{"compound": "rhombohedral SnMg2SiO6", "space_group": "No. 146", "method": "rigid-ion Morse (force field)", "bulk modulus B0 [GPa]": 163}
{"compound": "fluorite-type ScH2", "method": "PET-OMAD-S (machine-learned potential)", "remark": "without LO-TO splitting", "top zone-centre optical mode [cm^-1]": 1193}
{"compound": "TiTaC2", "space_group": "R-3m", "method": "PBEsol", "mean density of states in a window of roughly ±0.2 eV centred on EF [states/eV per atom]": 0.294}
{"compound": "Ta6CN2", "space_group": "C2/m", "method": "r2SCAN", "atomic volume [Å³ per atom]": 13.5}
{"compound": "tetragonal Pt4Fe3Mn", "space_group": "No. 139", "method": "PET-OMat-S (machine-learned potential)", "remark": "not the ground state", "elastic constant C44 [GPa]": 99.85, "Voigt-Reuss-Hill Poisson ratio ν_VRH": 0.317, "vL (polycrystal) [km s⁻¹]": 4.298, "polycrystalline shear wave velocity [km s⁻¹]": 2.226, "Debye temperature (elastic) [K]": 306.4}
{"compound": "orthorhombic PbCsClI2", "space_group": "No. 47", "method": "PBEsol", "formation energy per atom [eV/atom]": -1.28}
{"compound": "lepidocrocite (HFeO2)", "space_group": "No. 63", "system": "at p = 2.5 GPa", "method": "r2SCAN", "remark": "not the ground state", "maximum site-projected spin moment [Bohr magnetons]": 4.175, "experiment": "HFeO2 (Pnma): ordered moment = 3.64 μB (for Fe, at 65 K, by neutron diffraction, on a powder)"}
{"compound": "hexagonal GaLiO2", "space_group": "No. 194", "method": "r2SCANh", "calculated minimum direct energy gap [eV]": 4.155, "experiment": "GaLiO2 (Pna21): band gap = 5.2 eV"}
{"compound": "cubic TaNbSrKO6", "space_group": "No. 216", "method": "r2SCAN", "atomic volume [Å³ per atom]": 13.0}
{"compound": "cubic RbTe2O6", "space_group": "No. 227", "system": "fixed CsTe2O6 cell", "method": "MACE-MPA-0 (machine-learned potential)", "min. optical phonon freq. at Γ (imag. as negative) [cm^-1]": 38.06}
{"compound": "BaSrTi2O6", "space_group": "P4/mmm", "method": "LDA", "crystallographic density Dx [g cm⁻³]": 5.853, "mean nearest-neighbor separation [Å]": 2.097, "a-axis lattice constant [Å]": 3.896, "c-axis lattice parameter [Å]": 7.787, "⟨dNN⟩ (Ti site, 6-fold coordination) [Å]": 1.948}
{"compound": "trigonal Cd3S2Se", "space_group": "No. 156", "system": "(0001) in-plane biaxial strain of -2%", "method": "PET-MAD-S 1.6+D3(BJ) (machine-learned potential)", "atomic volume [Å³ per atom]": 25.5}
{"compound": "LiCaAgAl", "space_group": "F-43m", "method": "PBEsol", "atomic volume [Å³ per atom]": 19.2}
{"compound": "tetragonal MnAuSb", "space_group": "No. 119", "method": "PBE", "crystallographic density Dx [g cm⁻³]": 9.309, "mean nearest-neighbor separation [Å]": 2.787, "a-axis lattice constant [Å]": 4.583, "c-axis lattice parameter [Å]": 6.347, "⟨dNN⟩ (Au site, 8-fold coordination) [Å]": 2.787}
{"compound": "crednerite MnCuO2", "system": "uniaxial strain ∥ [010]: +0.75%", "method": "PBEsol", "a-axis lattice constant [Å]": 5.512, "unit-cell parameter b [Å]": 2.897, "c-axis lattice parameter [Å]": 5.835, "crystallographic density Dx [g cm⁻³]": 5.522, "mean nearest-neighbor separation [Å]": 1.848, "d_min(O–first shell) [Å]": 1.820, "experiment": "MnCuO2 (C2/m): a = 5.592, b = 2.883, c = 5.892 Å (on the paper's own axes); unstrained MnCuO2 (crednerite, C2/m): density = 5.34 g/cm³"}
{"compound": "cubic Sc4CdMgSe8", "space_group": "No. 216", "method": "r2SCAN", "calculated band gap [eV]": 1.15}